Simulation summary

DFT-LDA gives Hf<sub>3</sub>S<sub>3</sub>SeTe<sub>2</sub> (P31m) a volume per atom of 23.8 A^3/atom.
r2SCAN meta-GGA predicts that Ge5Si3 (R3m) (+1.2% uniaxial strain along [11-20]) has a volume per atom of 21.8 A^3/atom.
HSE06 hybrid DFT gives FeAuF6 (R-3) (+1.6% biaxial strain in the (10-10) plane) a volume per atom of 15.0 A^3/atom.
PET-OMAD-S (machine-learned potential) gives CaZn<sub>2</sub>As<sub>2</sub> (P-3m1) a volume per atom of 20.4 A^3/atom. In the lab, it shows a volume of 21.03 Å³/atom (diffraction).
PET-MAD-S 1.6 (machine-learned potential) predicts that ordered Cd<sub>0.25</sub>Zn<sub>0.75</sub>S<sub>0.25</sub>Se<sub>0.75</sub> (P3m1) has a volume per atom of 23.3 A^3/atom.
HSE06 hybrid DFT gives Ni<sub>3</sub>In<sub>2</sub>Se<sub>2</sub> (R-3m) a volume per atom of 17.2 A^3/atom.
DFT (PBEsol) predicts that ZnInSn (P4/nmm) has a volume per atom of 23.5 A^3/atom.
r2SCAN meta-GGA predicts that Sc<sub>2</sub>GaN<sub>3</sub> (P-3m1) (+0.5% biaxial strain in the (0001) plane) has a volume per atom of 10.9 A^3/atom.
HSE06 hybrid DFT predicts that Nb2Pd (Fmmm) has a volume per atom of 16.6 A^3/atom.
r2SCAN meta-GGA predicts that Sn2GeSiO8 (Cmmm) has a volume per atom of 10.2 A^3/atom.
r2SCAN meta-GGA predicts that Li2TlAsBr6 (R-3) has a volume per atom of 31.1 A^3/atom.
rSCAN gives ordered MgS<sub>0.5</sub>Se<sub>0.5</sub> (P-4m2) (+1.5% biaxial strain in the (100) plane) a volume per atom of 24.7 A^3/atom.
MACE-MPA-0 (machine-learned potential) gives Rh3Sn (Pm-3m) a volume per atom of 15.5 A^3/atom.
r²SCAN+SOC predicts that LaRhGa (Amm2) has a volume per atom of 22.6 A^3/atom.
r2SCAN meta-GGA predicts that CoAgNi4Ga2 (I4/mmm) has a volume per atom of 12.1 A^3/atom.
DFT (PBEsol) predicts that Y<sub>6</sub>Ru<sub>4</sub>AgAu (I4/mmm) has a volume per atom of 20.1 A^3/atom.
r2SCAN meta-GGA predicts that Pt<sub>4</sub>Pd<sub>3</sub>In (I4/mmm) has a volume per atom of 15.6 A^3/atom.
DFT (PBEsol) gives Cl6 Cs1 Li2 Rh1 (R-3, rhombohedral) a volume per atom of 26.5 A^3/atom.
DFT-LDA gives InGa<sub>4</sub>AlNP<sub>5</sub> (Cm) a volume per atom of 18.9 A^3/atom.
r²SCAN+SOC predicts that ordered Zn<sub>1.5</sub>Cd<sub>0.5</sub>BiPN<sub>4</sub> (P1) has a volume per atom of 12.8 A^3/atom.
PET-OMAD-S (machine-learned potential) gives ordered Mg<sub>0.75</sub>Zn<sub>0.25</sub>Se<sub>0.5</sub>Te<sub>0.5</sub> (Amm2) a volume per atom of 28.4 A^3/atom.
SOGGA predicts that Ta<sub>4</sub>W (R-3m) (-4.5% uniaxial strain along [11-20]) has a volume per atom of 16.9 A^3/atom.
r2SCAN meta-GGA predicts that Ba<sub>4</sub>PtPd (C2/m) has a volume per atom of 46.4 A^3/atom.
DFT (PBEsol) gives TiPt<sub>6</sub>Pd (P4/mmm) (-1% biaxial strain in the (001) plane) a volume per atom of 14.7 A^3/atom.